rhombohedral C7Si6Sn (R3m), uniaxial [1-100] strain of +1.5% by GFN1-xTB (tight binding) -> theoretical band gap Eg 1.85 eV
cubic AlMg2Pd (F-43m) by DFT-r2SCAN -> theoretical band gap Eg 0.00 eV
rhombohedral AsBrNNa (R3m), keeping the NaAsNCl lattice by r2SCAN+D3(BJ) -> theoretical band gap Eg 1.25 eV
rhombohedral In4SSe3 (R3m) by LDA (VWN) -> theoretical band gap Eg 0.00 eV
CoNi3Si8 (C2/m) by DFT-PBE -> theoretical band gap Eg 0.00 eV
BC8 C by B3LYP -> theoretical band gap Eg 4.32 eV; vs experimental value: C (diamond, Fd-3m): band gap = 5.5 eV (bulk)
trigonal C2SiTa (P3m1) by SCAN -> theoretical band gap Eg 0.00 eV
SC16 AsGa, external pressure of 1.5 GPa by DFT-PBE -> theoretical band gap Eg 0.00 eV; vs experimental value: AsGa (phase not stated): band gap = 1.42 eV (approximate, undoped)
cubic CaCsHfNbO6 (F-43m) by DFT-HSE06 -> theoretical band gap Eg 3.84 eV
AgI (F-43m) by PBE+D3(BJ) -> theoretical band gap Eg 1.34 eV; vs experimental value: band gap = 2.8 eV (zincblende)
monoclinic O8Ta2TiW (Pm), keeping the V2WTiO8 lattice by revTPSS -> theoretical band gap Eg 0.00 eV
K2AgGaCl6 (Fm-3m) by DFT-PBEsol -> theoretical band gap Eg 0.61 eV
2H-WSe2 (P63/mmc), -2.4% biaxial strain in the (0001) plane by PBE0@PBE -> theoretical band gap Eg 1.97 eV; vs experimental value: unstrained WSe2 (2H, P63/mmc): band gap = 1.2 eV (bulk, indirect)
cubic perovskite O3PbSn (Pm-3m) by DFT-r2SCAN -> theoretical band gap Eg 2.28 eV; vs experimental value: O3PbSn (Fd-3m): band gap = 2.8 eV (powder, UV-vis diffuse reflectance)
24R-CSi (R3m), (0001) in-plane biaxial strain of +1.5% by optB88-vdW -> theoretical band gap Eg 1.78 eV; vs experimental value: unstrained CSi (24-layer polytype, R3m): band gap = 2.73 eV (the lowest indirect exciton gap, at an unstated temperature)
trigonal AgBiCuPd (P3m1) by WC -> theoretical band gap Eg 0.00 eV
monoclinic MoSe6Zr2 (C2/m) by DFT (LDA) (remark: not the ground state) -> theoretical band gap Eg 0.00 eV
wurtzite AlN (P63mc), -1% uniaxial strain along [0001] by GW (G₀W₀@PBEsol) (remark: doubtful: the result may have an error that comes from the set-up or the analysis) -> theoretical band gap Eg 5.92 eV; vs experimental value: unstrained AlN (wurtzite, P63mc): band gap = 6.2 eV (300 K, direct)
W2PtS4Se2 (Cm) by DFT (LDA) -> theoretical band gap Eg 0.00 eV
trigonal AsCuS2 (P3m1) by HSEsol -> theoretical band gap Eg 1.16 eV
monoclinic NbSe2SnTe2 (P2/m), keeping the NbPtSe2Te2 lattice by DFT (LDA) (remark: doubtful: it relaxed to a cell whose proportions differ from the given one's by over 8%) -> theoretical band gap Eg 0.00 eV
cubic RuTeTi (F-43m), keeping the TiFeTe lattice by DFT-HSE06 -> theoretical band gap Eg 1.71 eV
hexagonal C2SiTaTi2 (P63mc) by DFT-PBEsol -> theoretical band gap Eg 0.00 eV
rhombohedral AlH3 (R-3c), external pressure of 3 GPa by GW (G₀W₀@PBE) -> theoretical band gap Eg 4.70 eV; vs experimental value: AlH3 (R-3c) at ambient pressure: optical gap = 3.72 eV (powder, UV-vis diffuse reflectance absorption edge)
rhombohedral S3Sn2Te (R-3m) by DFT (LDA) -> theoretical band gap Eg 0.00 eV
cubic Al4MgO8Zn (F-43m), (001) in-plane biaxial strain of +2.4% by HSE06@PBE -> theoretical band gap Eg 5.92 eV
ilmenite-type MgO3Sn (R-3), (0001) in-plane biaxial strain of -1.5% by PBE0@PBE -> theoretical band gap Eg 5.31 eV; vs experimental value: MgO3Sn (phase not stated): optical gap = 3.38 eV (film, direct allowed, spray-deposited from 1:1 Mg:Sn solution, annealed at 500 C, Tauc plot)
In4PAs2Sb (Cm) by DFT-PBEsol -> theoretical band gap Eg 0.00 eV
ZrMoP2 (Imm2), +0.5% uniaxial strain along [001] by PBE+rVV10L -> theoretical band gap Eg 0.00 eV
tetragonal Lu2Pd2Sn (P4/mbm) by DFT-r2SCAN -> theoretical band gap Eg 0.00 eV
full-Heusler Co2FeSi, (001) in-plane biaxial strain of +0.5% by DFT-PBE -> theoretical band gap Eg 0.00 eV
zinc-blende CdSe, uniaxial [110] strain of +1% by DFT-r2SCAN -> theoretical band gap Eg 1.11 eV; vs experimental value: unstrained CdSe (sphalerite, F-43m): band gap = 1.7 eV (300 K, direct)